CuMo2Ti3 [P4/mmm] / DFT (LDA) / volume per atom 15 A^3/atom
InPd3 [Pm-3m], +0.75% equibiaxial strain in (111) / DFT (PBEsol) / volume per atom 16 A^3/atom
Sn3HgPb2Se6 [C2/m] / DFT (r2SCAN) / volume per atom 28 A^3/atom
KIn2 [Imma] / DFT (r2SCAN) / volume per atom 32 A^3/atom
In2ScLaN4 [Cmmm] / rMS-RPBEl / volume per atom 14 A^3/atom
ZnPd8 [I4/mmm] / GFN1-xTB (tight binding) / volume per atom 16 A^3/atom
In3AlAs2Sb2 [P3m1], at 2 GPa / DFT (LDA) / volume per atom 28 A^3/atom
PtWZr6 [I4/mmm] / r2SCAN+D3(BJ)+SOC / volume per atom 20 A^3/atom
AgBaGe3 [I4mm] / DFT (PBEsol) / volume per atom 22 A^3/atom
Zr2TiAu [P4/mmm], +0.8% biaxial strain in the (100) plane / r2SCAN-L / volume per atom 20 A^3/atom
MoVNb2 [Fm-3m] / BLYP / volume per atom 17 A^3/atom
Mg3Cd2STe4 [R3m] / optPBE-vdW / volume per atom 33 A^3/atom
Mo3SnSe8 [R-3] / MACE-MPA-0 (machine-learned potential) / volume per atom 21 A^3/atom
ZnW2O4 [Fd-3m] / DFT (r2SCAN) / volume per atom 11 A^3/atom
MoTiN [P4/nmm] / rVV10 / volume per atom 12 A^3/atom
MoTiS3Se [Cm] / rVV10 / volume per atom 20 A^3/atom
Pd3Rb2Se4 [Fmmm] / hybrid DFT (HSE06) / volume per atom 28 A^3/atom
Cu2CdSnTe4 [I-42m], +1.5% uniaxial strain along [100] / PET-MAD-S 1.6 (machine-learned potential) / volume per atom 30 A^3/atom
Au2SiTe3 [Cmc21] / rVV10 / volume per atom 31 A^3/atom
In2SeS [Cm], -1% uniaxial strain along [010] / MACE-MPA-0+D3(BJ) (machine-learned potential) / volume per atom 25 A^3/atom
In5PBi2Sb2 [C2/m] / hybrid DFT (HSE06) / volume per atom 29 A^3/atom
SrRbCO3F [P-6m2], -1% equibiaxial strain in (10-10) / DFT (PBEsol) / volume per atom 16 A^3/atom; vs expt.: unstrained SrRbCO3F (P-6m2): volume = 16.65 Å³/atom (293 K, diffraction)
TiMoSi3C5 [P3m1] / OFR2 / volume per atom 11 A^3/atom
AuNb [P4/mmm] / DFT (r2SCAN) / volume per atom 17 A^3/atom